Computed values

MgV2O6 in C2/m was studied in PBEsol, where its bulk modulus equals 39 GPa.

ordered Cs0.2Rb0.8Cl in Immm was studied in PET-OMAD-S (machine-learned potential), where its elastic Debye temperature equals 162.9 K.

Within HSE06, NaLi2BiBr6 in R3 is found to have a calculated band gap of 4.25 eV.

Within HSE06, Ga2AlN3 in P3m1 (-1.5% uniaxial strain along [0001]) is found to have a calculated band gap of 3.75 eV. In the lab, Ga2AlN3 (alloy, P63mc) shows a band gap of 4.09 eV (film, photoluminescence peak).

LaYV2O8 in I-4 was studied in optB86b-vdW, where its volume equals 12.6 Å³/atom.

SrCaAl4O8 in Pm was studied in PBEsol, where its static dielectric constant equals 10.7.

Mg3STe2 in P-3m1 ((10-10) in-plane biaxial strain of +2%, no out-of-plane cell relaxation) was studied in HSE06, where its lowest optical phonon at the zone centre (negative if imaginary) equals 36.68 cm⁻¹.

ZrRhPt in P63/mmc was studied in r2SCAN, where its resistivity times mean free path, ρλ (along c) equals 10.12 10⁻¹⁶ Ω m².

Within PBEsol, Ra3Sr3Te2O4 in P-1 is found to have a formation energy of -2.18 eV/atom.

Within PBEsol, Mg3Hf3Cu3Zn2In in Imm2 is found to have a mean distance from In to its 8 nearest neighbours of 2.864 Å.

Within PBEsol, CuNb2Sb3 in P-4m2 (uniaxial [001] strain of -1.5%) is found to have a density of states within about 0.2 eV of the Fermi level of 0.543 states/eV per atom, an energy relative to the unstrained cell of 2.538 meV/atom and a uniaxial stress, positive in tension of -2.948 GPa.

Rh2Ni2Mg3In in Fmmm (+3% biaxial strain in the (100) plane) was studied in PBEsol, where its lowest optical phonon at the zone centre (negative if imaginary) equals 58.64 cm⁻¹.

Al2Ga2SiO8 in C2/m was studied in r2SCAN, where its formation energy equals -2.72 eV/atom.

LaAlTa2O8 in P2/m was studied in PBEsol, where its volume equals 12.2 Å³/atom.

TiMo2Ir in F-43m was studied in PBEsol, where its elastic Debye temperature equals 402.6 K.

Within PET-OMat-S (machine-learned potential), Nb5Mo3 in P4/mmm (at p = 1.5 GPa) is found to have a volume of 17.1 Å³/atom.